NaCl-type lanthanum nitride
functional: B3LYP
theoretical band gap: 1.40 eV

LuCo<sub>3</sub>B<sub>2</sub> (lutetium cobalt boride) (P6/mmm)
functional: r²SCANh
lattice constant a: 5.002 Å
lattice constant c: 2.959 Å
expt.: a = 4.959, c = 3.035 Å (298 K)

zinc-blende CdSe (F-43m)
functional: revTPSS
isotropic shear modulus: 13.9 GPa
isotropic Young's modulus: 38.1 GPa
isotropic Poisson's ratio: 0.367
elastic constant C11: 58.0 GPa
elastic constant C12: 42.4 GPa
elastic constant C13: 42.4 GPa
expt.: CdSe (F-43m): Young's modulus = 53 GPa (film, on GaSb (211)B substrate, nanoindentation); CdSe (P63mc): shear modulus = 15.3 GPa, Poisson's ratio = 0.37

C15 HfZn2 (Fd-3m)
functional: rVV10
magnetic moment: 0.20 μB per atom

lithium hydride (Fm-3m)
functional: revPBE+D3
theoretical band gap: 2.98 eV

lawrencite (ferrous chloride) (R-3m)
functional: r²SCAN+rVV10
volume: 21.1 Å³ per atom
expt.: volume = 21.91 Å³/atom (diffraction)

Th<sub>3</sub>Si<sub>2</sub> (thorium silicide) (P4/mbm)
functional: BEEF-vdW
magnetic moment: 0.00 μB per atom

KSb<sub>5</sub>S<sub>8</sub> (Pc)
functional: HSE
theoretical band gap: 2.36 eV
expt.: optical gap = 1.82 eV (crystalline)

cubic zirconia (Fm-3m)
functional: BEEF-vdW
volume: 11.3 Å³ per atom
expt.: volume = 10.99 Å³/atom (diffraction)

antifluorite potassium telluride
functional: HSE
lattice constant a: 8.194 Å
expt.: a = 8.168 Å (antifluorite)

CuNb3O8 (P21/c)
functional: SCAN
volume: 11.5 Å³ per atom
expt.: volume = 11.67 Å³/atom (diffraction)

A15 Nb<sub>3</sub>Au
functional: vdW-DF-cx
spin moment of Nb: 0.00 μB

stibnite antimony trisulfide
functional: PBE+D3
volume: 23.5 Å³ per atom
expt.: volume = 24.25 Å³/atom (173 K, diffraction)

Nd3Ga3Ge2O10S3 (P-62c)
functional: HSE
remark: 4f levels left out
theoretical band gap: 4.61 eV

α-tellurium dioxide
functional: LDA
lattice constant a: 4.743 Å
lattice constant c: 7.374 Å
expt.: a = 4.811, c = 7.613 Å (powder X-ray diffraction)

PbB4O7 (Pmn21)
functional: optB88-vdW
volume: 8.7 Å³ per atom
expt.: volume = 8.58 Å³/atom (293 K, diffraction)